Cl$_6$NpPbRb [P$\bar{3}$1c] / r²SCAN+rVV10 / volume 34.7 Å³/atom
Ni$_{11}$Zr$_9$ [I4/m] / DFT (r2SCAN) / volume 15.9 Å³/atom; vs experiment: volume = 16.13 Å³/atom (diffraction)
Ca2MgWN4 [Pmn21] / DFT (r2SCAN) / volume 15.4 Å³/atom
AgIn$_2$Sr [R$\bar{3}$m] / DFT (r2SCAN) / volume 28.6 Å³/atom